Computed values

formula  symmetry  system  functional  remark  highest-frequency Γ mode without LO–TO splitting [cm-1]  experiment
BaCuSn$_{2}$  R$\bar{3}$m, No. 166  -  r2SCAN  without LO-TO splitting  163  -
ClFeNaO$_{6}$  P312, No. 149  -  HSE06  without LO-TO splitting  851  -
ordered AuGa$_{0.5}$Al$_{0.5}$O$_{2}$  Pmma, No. 51  -  PET-OMAD-S (machine-learned potential)  without LO-TO splitting  708  -
ordered Rb$_{2}$S$_{0.5}$Se$_{0.5}$  P4/mmm, No. 123  ε$_{biax}$ = -0.5% in the (001) plane  PET-MAD-S 1.6+D3(BJ) (machine-learned potential)  without LO-TO splitting  169  -
Hf2Nb5  R-3m  -  HSE06  without LO-TO splitting  198  -
AgZn$_{5}$  P4/mmm, No. 123  -  PET-OMat-S (machine-learned potential)  without LO-TO splitting  161  -
Cd$_{2}$SnTe$_{4}$Tl$_{2}$  C2/m, No. 12  -  PBEsol  without LO-TO splitting  151  -
cubic O$_{2}$Sn  Pa$\bar{3}$, No. 205  [110], [001] shear strain component = +0.75%  PBEsol  without LO-TO splitting  631  unstrained O2Sn (rutile, P42/mnm): highest zone-centre phonon 779.2 cm⁻¹ (powder, Raman)
hexagonal Si$_{2}$W  P6$_{2}$22, No. 180  ε$_{biax}$ = +2% in the (10$\bar{1}$0) plane  optB88-vdW  without LO-TO splitting  385  Si2W (I4/mmm): highest zone-centre phonon 450 cm⁻¹ (film, Raman scattering)
CuRu$_{2}$  P$\bar{6}$m2, No. 187  -  PET-OMat-S (machine-learned potential)  without LO-TO splitting  283  -
AgCu$_{2}$Zn  P4/mmm, No. 123  -  PET-OMat-S (machine-learned potential)  without LO-TO splitting  204  -
stibnite S$_{3}$Sb$_{2}$  -  +2% [001] uniaxial strain  PET-MAD-S 1.6+D3(BJ) (machine-learned potential)  without LO-TO splitting  334  -
Al$_{2}$FeRh$_{3}$  P4/mmm, No. 123  -  SevenNet-l3i5 (machine-learned potential)  without LO-TO splitting  377  -
Cu$_{2}$InO$_{4}$Sc  C2/m, No. 12  -  PBEsol  without LO-TO splitting  675  -
Ba2MgCaSe4  P2/m  -  PBEsol  without LO-TO splitting  220  -
CuIn$_{3}$La  I4mm, No. 107  -  PBEsol  without LO-TO splitting  221  -